Simulation summary

Compound & Symmetry & Case & expt. & Functional & Result \\
\hline
W2Ga & P-3m1 & (01-11) surface & - & DFT (r2SCAN) & ΔE_ads of undissociated N2 at the r²SCAN level -0.95 eV \\
MoSi2-type Zr2Pd & I4/mmm, #139 & neutral missing palladium atom & - & r²SCAN with the RPA's correction & Pd vacancy formation energy with RPA correction 2.43 eV \\
rhombohedral Zr3O & R32, #155 & - & - & DFT (LDA) & E_f -1.60 eV/atom \\
tetragonal MoO2(110) & - & - & MoO2 (P21/c): work function 5.9 eV (photoemission spectroscopy) & r²SCAN+U+rVV10 & vacuum work function 4.71 eV \\
CsErCdTe3 & Cmcm & - & - & r²SCAN+rVV10 & shear modulus of elasticity 15 GPa; elastic modulus 37 GPa \\
CaCu2Al & R-3m & - & - & DFT (r2SCAN) & density 4.76 g/cm³; energy above the convex hull of competing phases 37 meV/atom; cohesive energy (E_coh) 3.61 eV/atom; DOS(E_F) 0.49 per eV per atom \\
rhombohedral Mg18Zn8WO27 & R-3m, #166 & - & - & DFT (r2SCAN) & calculated VBM–CBM gap 0.00 eV \\
BaTi4O9 & Pmmn & - & band gap 3.7 eV & hybrid DFT (HSE06) & calculated VBM–CBM gap 4.43 eV \\
cubic Ti6Ir7Ga16 & Fm-3m, #225 & neutral missing gallium atom, Ga-rich & - & DFT (r2SCAN) & defect formation energy 0.91 eV \\
Mn3GaVSe8 & R3m & (01-12) surface & - & RPBE & RPBE ΔE_ads(*C) 3.75 eV \\
La4SiO2 & I4/mmm & (110) surface & - & DFT (r2SCAN) & surface energy 0.65 J m-2 \\
Heusler Co2TaAl & - & - & - & DFT (r2SCAN) & bulk modulus 215 GPa \\
Sr2AuN & Cmcm & - & volume 23.61 Å³/atom (diffraction) & DFT (r2SCAN) & atomic volume 23.5 Å³/atom \\
hexagonal SrCuBi(0001) & P63/mmc, #194 & - & - & DFT (r2SCAN) & surface energy 0.84 J m-2 \\
scheelite SrWO4 & - & - & - & an optimally tuned hybrid (PBE-based, with a spin-orbit correction) & calculated energy difference ΔE_g between the smallest direct and fundamental band gaps using the optimally tuned (OT) hybrid 0.00 eV \\
trigonal Zr16O & P3m1, #156 & non-spin-polarized & - & DFT (r2SCAN) & E_f -0.28 eV/atom \\
B2 IrAl & Pm-3m & (210) surface & - & DFT (r2SCAN) & vacuum work function 4.59 eV \\
orthorhombic SmNiGa4 & Cmcm, #63 & - & - & DFT (r2SCAN) & bulk modulus 95 GPa \\
monoclinic Na3InBi2(110) & P21/c, #14 & - & - & r²SCAN+rVV10 & surface energy 0.43 J m-2 \\
monoclinic CuHg8As8P7 & Cm, #8 & - & - & r²SCAN+rVV10 & atomic volume 23.0 Å³/atom \\
tetragonal CeMo2Si2C & P4/mmm, #123 & - & - & DFT (PBEsol) & E_f -0.55 eV/atom \\
rhombohedral KPt2S3 & R-3m, #166 & - & KPt2S3 (phase not stated): density 6.44 g/cm³ (288 K) & r²SCAN+rVV10 & density 6.46 g/cm³; energy above the convex hull of competing phases -33 meV/atom; cohesive energy (E_coh) 4.49 eV/atom \\
orthorhombic Hf3GeN & Cmcm, #63 & interstitial helium atom & - & DFT (r2SCAN) & binding energy E_b of one inserted He atom -3.23 eV; V(host + one He atom) − V(host) 4.9 Å3; He-induced change in net cell magnetic moment (one atom added) 0.00 Bohr magnetons \\
orthorhombic TlCaBr3 & Cmcm, #63 & - & - & DFT (r2SCAN) & dE_g/dT near 300 K (fixed lattice, r2SCAN phonons) -1.291 meV/K \\